We ran optB88-vdW on Ni3SO6 (space group R3) (AFM, alternating (10-10) planes) and found that its largest local spin magnetic moment μ_spin is 1.428 μB.

When Pb3Sn2Si3 (space group P3m1) (external pressure of 2 GPa) is calculated with PBE+SOC, the density of states within about 0.2 eV of the Fermi energy is 0.269 states/eV per atom.

We ran GGA-PBE on Al4Ga2AsPSb4 (space group P3m1) ((0001)-plane biaxial strain: -2.4%, cell clamped out of plane) and found that its mean nearest-neighbour distance is 2.524 Å, its minimum first-shell distance around As is 2.472 Å and its longest As–X distance (X = first-shell neighbor) is 2.513 Å.

When TiSiO4 (space group P321) is calculated with GGA-PBE, the m_e* is 2.02 m_0.

We ran PET-OMat-S (machine-learned potential) on NiCuAl2 (space group R3m) and found that its V/N is 13.4 Å^3/atom.

We ran GGA-PBE on In3GaS6 (space group R3) (remark: doubtful: the gap is so narrow that the bands may be inverted) and found that its harmonic mean of the directional hole effective masses is 0.693 m_0.

When NiNbSi (space group F-43m) (-1.5% (111) biaxial strain) is calculated with GGA-PBE, the density of states within about 0.2 eV of the Fermi energy is 0.943 states/eV per atom, the Fermi-surface average of v_F is 3.092 10⁵ m/s, the E_strain is 6.166 meV per atom and the ⟨σ_∥⟩ (tension positive) is -4.320 GPa.

When MgHg2N2 (space group P-3m1) is calculated with PET-OMAD-S (machine-learned potential), the bulk modulus K is 112 GPa.

We ran MS2 on AlN (space group F-43m) and found that its m_e* is 0.37 m_0.

We ran GGA-PBEsol on Ti4FeMnO8 (space group F-43m) (-1% (001) biaxial strain) and found that its V/N is 10.6 Å^3/atom.

We ran SevenNet-l3i5 (machine-learned potential) on NbCuO3 (space group R-3c) (-3% [11-20] uniaxial strain) and found that its V/N is 11.4 Å^3/atom. In experiments on unstrained NbCuO3 (C2/m), the volume is 13.54 Å³/atom (diffraction).

We ran PET-OMat-S+D3(BJ) (machine-learned potential) on Mo4SSe4Te3 (space group P3m1) (+3% biaxial strain in the (0001) plane) (remark: without LO-TO splitting) and found that its top zone-centre optical mode is 394 1/cm.